Calculated properties

Au₃InSn₃ [R3̄] was studied in PET-OMat-S (machine-learned potential), where its bulk modulus equals 49 GPa. Within MACE-MPA-0 (machine-learned potential), Ca₃TiAl₂O₉ [P3̄m1] is found to have a volume of 11.0 Å³/atom. anatase TiO2 [I41/amd] (+3.38% shear strain between [001] and [100]) was studied in DD-RSH-CAM, where its calculated band gap equals 4.60 eV. In the lab, unstrained TiO2 (anatase, I41/amd) shows a band gap of 3.2 eV. Ni₂HgGa [P4₂/mmc] was studied in GGA-PBEsol, where its density of states within about 0.4 eV of the Fermi level equals 0.559 states/eV per atom. CaLaGdCu₆ [P6₃/mmc] was studied in r²SCAN, where its net magnetic moment equals 0.85 μB/atom. β-lutetium disilicate was studied in HSE, where its calculated smallest direct gap equals 6.523 eV. Experiment gives Lu2Si2O7 (C2/m) an optical gap of 7.15 eV (10 K, exciton peak in synchrotron VUV luminescence excitation). Within WC, UPt₂Sn [P6₃/mmc] (under biaxial strain of +0.8% in the (0001) plane) is found to have a net magnetic moment of 0.34 μB/atom. Cr₂FePt₉ [P4/mmm] was studied in BEEF-vdW, where its volume equals 15.3 Å³/atom.